Computed values

| Compound | Symmetry | Case | Theory | Remark | Atomic volume [Å³ per atom] | experiment |
|---|---|---|---|---|---|---|
| PdTaF6 | No. 225 | - | DFT-PBEsol | - | 19.5 | - |
| Bi2Sb4Se9 | No. 2 | - | MACE-MPA-0+D3(BJ) (machine-learned potential) | - | 26.9 | - |
| Ca5Ga4Ge | No. 123 | - | HISS+SOC | - | 24.7 | - |
| TcPt3O6 | No. 65 | +3% biaxial strain in the (010) plane | vdW-DF3-opt1 | - | 11.7 | - |
| Pt3ZrTeSe7 | No. 156 | at 1 GPa | r²SCAN+D3(BJ) | - | 22.1 | - |
| WNi3AlGa | No. 99 | - | DFT-PBEsol | - | 12.1 | - |
| ordered ZrS0.5Te1.5 | No. 6 | - | rev-vdW-DF2 | - | 28.5 | - |
| Pb7SnS8 | No. 225 | - | AM05 | - | 25.7 | - |
| 6H-zinc monosulfide | - | -2% biaxial strain in the (10-10) plane | DFT (r2SCAN) | - | 19.1 | unstrained ZnS (10-layer polytype, P63mc): volume = 19.76 Å³/atom (diffraction) |
| LaCoGe | I41md | - | HISS | doubtful: it relaxed to a cell whose proportions differ from the given one's by over 8% | 21.3 | LaCoGe (P4/nmm): volume = 20.60 Å³/atom (diffraction) |
| FeCoAl | No. 194 | - | DFT-PBEsol | - | 11.5 | - |
| TiCr2NbO8 | No. 21 | - | SevenNet-l3i5 (machine-learned potential) | - | 12.0 | - |
| magnesium tin nitride | No. 166 | - | r²SCAN+D3(BJ) | - | 11.1 | - |
| Mo7Co6 | No. 166 | +4.5% uniaxial strain along [1-100] | DFT (r2SCAN) | - | 13.1 | - |
| CsMnFeO6 | No. 163 | - | PET-OMat-S (machine-learned potential) | not the ground state | 16.3 | - |
| Ag2SiS3 | No. 36 | - | hybrid DFT (HSE06) | - | 21.6 | - |